Computed values

BaSe3S4 (P3) by r2SCAN+rVV10 => bulk modulus 18 GPa
MgCdZn2Te4 (I-4) by hybrid DFT (HSE06) => calculated band gap 2.32 eV
Li8Ti12B32Cl (R-3m) by DFT (r2SCAN) => net magnetic moment 0.00 μB/atom
Rb3Zr2I7 (P-1) by hybrid DFT (HSE06) => calculated band gap 0.90 eV
quartz-type BAsO4 (P3121) by DFT (r2SCAN) => calculated band gap 5.19 eV
ScH2I (Pcca) by DFT (r2SCAN) => volume 19.7 Å³/atom
KPd3GeSi (P-6m2) by DFT (r2SCAN) => density 6.78 g/cm³, cohesive energy 4.10 eV/atom, states at Fermi level 0.153 per eV per atom
Rh5Si4(100) surface (P21/m) by DFT (r2SCAN) => surface energy 1.77 J/m2
SrRuO3 (Pnma) by DFT (r2SCAN) => bulk modulus 123 GPa; vs measured: bulk modulus 192 GPa (orthorhombic perovskite, powder, 300 K, high-pressure XRD equation of state)
CsLaTi2O6 (Pm-3m), (110) surface by r2SCAN+rVV10 => surface energy 1.07 J/m2
Co2NiBe3 (P-3m1) by DFT (r2SCAN) (remark: the magnetic order is undecided) => net magnetic moment 0.00 μB/atom
Co9GeSi2 (Pmmn) by DFT (r2SCAN) => largest atomic moment 1.94 μB, magnetisation 1.17 T, size of the spin polarisation at Fermi level 39 %
Cu2SiSe3(010) surface (Cc) by band alignment (HSE06, as a correction to r2SCAN+rVV10) => margin for making hydrogen at pH 7 by HSE06 -0.06 eV, margin for making oxygen at pH 7 by HSE06 0.27 eV, limiting margin for splitting neutral water by HSE06 at the most stable face -0.06 eV
PaV2Si2C(114) surface (I4/mmm) by DFT (r2SCAN) => surface energy 1.33 J/m2
CsSc15Zr6B24Sb6N6 (P-62m) by DFT (r2SCAN) => formation energy -1.15 eV/atom
ZnUZr22O24N16 (Pm) by r2SCANh => volume 14.3 Å³/atom